Computed values

## LaYCo2CSi2 (space group Cm)
HSE06 results
formation energy: -0.46 eV atom⁻¹

## URuB4 (space group No. 65), +3% uniaxial strain parallel to [001]
LDA results
DOS within ~0.4 eV of E_F: 1.013 states/eV per atom

## Mo4S7Te (space group P3m1)
rVV10 results
average volume per atom: 19.4 A^3/atom

## Sn4GeSi3 (space group No. 156), pressurized to 2 GPa
HSE06 results
calculated band gap: 0.00 eV

## matlockite-type gadolinium oxychloride
PBEsol results
average volume per atom: 16.9 A^3/atom

## MnCu14Ge (space group No. 123)
PBEsol results
lowest optical-branch frequency at the BZ center (negative for an imaginary mode): 98.28 cm⁻¹

## HfZrMoTiO8 (space group No. 16), +0.8% uniaxial strain parallel to [010]
vdW-DF-cx results
largest atomic spin magnetic moment: 1.475 μ_B

## alpha-PbO2-type germanium oxide
HSE06 results
calculated band gap: 4.10 eV
lab value: GeO2 (rutile, P42/mnm): band gap = 4.6 eV

## TlZn2I5 (space group No. 5), at the lattice parameters of CsZn2I5
AM05 results
remark: doubtful
m_h* (harmonic average over directions): 3.691 m0

## Nb10Si7 (space group No. 162)
PET-OMat-S (machine-learned potential) results
C44: 87.22 GPa
VRH Poisson's ratio: 0.264
v_L (polycrystal): 6.845 km/s
polycrystalline transverse sound velocity: 3.876 km/s
Debye temperature from elastic constants: 506.6 K

## NbCo2 (space group No. 194), (10-10) biaxial strain, ε = -1.5%
r²SCAN results
remark: doubtful
elastic strain energy: 3.905 meV/atom
average in-plane stress (σ_xx + σ_yy)/2 (tensile > 0): -3.428 GPa

## LaFeIrSn2 (space group No. 119)
r²SCAN results
remark: not the ground state
calculated band gap: 0.00 eV

## C16H6S6 (space group No. 15), pressurized to 1.5 GPa
r2SCAN+D3(BJ) results
lattice constant a: 33.10 Å
b lattice parameter: 3.705 Å
c: 10.76 Å
ρ: 2.003 g cm⁻³
mean NN distance: 1.330 Å
shortest bond length from S to its first coordination sphere: 1.718 Å
lab value: C16H6S6 (C2/c): a = 33.689, b = 3.883, c = 11.105 Å (160 K, X-ray diffraction, on the paper's own axes)

## Pd2Pt6Si (space group No. 71), -0.5% uniaxial strain parallel to [010]
r²SCAN results
DOS within ~0.2 eV of E_F: 0.982 states/eV per atom
elastic strain energy: 0.214 meV/atom
σ (uniaxial, tension positive): -1.130 GPa

## TiFe4Zn (space group No. 216), (110) biaxial strain, ε = -0.8%
PBEsol results
remark: doubtful
ρ: 7.905 g cm⁻³
mean NN distance: 2.436 Å
shortest bond length from Fe to its first coordination sphere: 2.296 Å
d_max from Fe to its first coordination shell: 2.359 Å
ε_⊥ (normal to the (110) plane): 0.598 %

## Cu2HgGeSe3Te (space group Cm), +1.2% uniaxial strain along [010]
r²SCAN results
lattice constant a: 8.358 Å
b lattice parameter: 8.427 Å
c: 6.944 Å
ρ: 6.440 g cm⁻³
mean NN distance: 2.470 Å
shortest bond length from Cu to its first coordination sphere: 2.411 Å